Calculated properties

When LiInTe2 in R3m is calculated with PET-OMat-S+D3(BJ) (machine-learned potential), the formation energy is -0.54 eV/atom. We ran PBEsol on Hg1 Te2 Zn1 in #156 and found that its formation energy is -0.23 eV/atom. We ran PBE+U on As2 Au1 Gd1 in #64 and found that its cell parameter a is 5.741 Å, its b is 5.768 Å and its unit-cell edge length c is 20.43 Å. When anti-Th3P4-type La₄Sb₃ is calculated with r2SCAN, the mean atomic volume is 32.8 Å3/atom. Measurements on it find a volume of 32.08 Å³/atom (diffraction). We ran revPBE on rock-salt lead telluride in #225 (uniaxial strain ε = +2% along [001]) and found that its E_strained − E_unstrained is 3.848 meV/atom and its tension-positive uniaxial stress is 1.640 GPa. We ran SevenNet-0+D3(BJ) (machine-learned potential) on RbNaBi2O4 in C2 (remark: doubtful: it relaxed to a cell whose proportions differ from the given one's by over 8%) and found that its lowest q = 0 optical phonon frequency ν_opt (minus sign if imaginary) is 59.17 1/cm. When LaOF (lanthanum oxyfluoride) in #166 (at the lattice parameters of YOF) is calculated with HSE03, the calculated lowest direct bandgap is 5.750 eV. We ran PBEsol on O6 Ti3 V1 in #6 (uniaxial strain ε = -1% along [010]) and found that its mean atomic volume is 10.4 Å3/atom. When a 2D sheet of As1 Se1 Sn1 is calculated with revPBE, the electron affinity (EA) is 3.95 eV. We ran PET-OMat-S (machine-learned potential) on In3B2As5 in R3m and found that its mean atomic volume is 23.0 Å3/atom. We ran PBEsol on Cd1 O2 Zn1 in #156 (uniaxial strain ε = +0.75% along [0001]) and found that its cell parameter a is 3.375 Å, its unit-cell edge length c is 17.00 Å, its mass per unit volume is 6.235 g/cm³, its mean NN distance is 2.050 Å, its minimum first-shell distance around Zn is 1.943 Å and its distance from zinc to the furthest atom in its first coordination sphere is 2.033 Å. When As1 Co1 Cr1 in #129 is calculated with PET-OMat-S (machine-learned potential), the bulk modulus is 67 GPa. When BPS4 in I222 (+2.4% biaxial strain in the (001) plane) is calculated with PBEsol+D3, the mean atomic volume is 20.7 Å3/atom. As measured, unstrained BPS4 (I222) has a volume of 22.15 Å³/atom (diffraction). We ran r2SCAN on HfTiMo2C4 in C2/m and found that its cell parameter a is 10.39 Å, its b is 3.094 Å, its unit-cell edge length c is 5.436 Å, its mass per unit volume is 8.985 g/cm³, its mean NN distance is 2.153 Å and its interaxial angle β in the conventional cell is 99.50 degrees. We ran PBE+D3(BJ) on S4 Si1 Sn1 in #82 and found that its electron effective mass m* is 0.44 m_e. When Gd1 Na1 S1 Se1 in #160 (ε_biax = +3% in the (0001) plane) is calculated with PBE, the net spin moment is 1.75 μB per atom.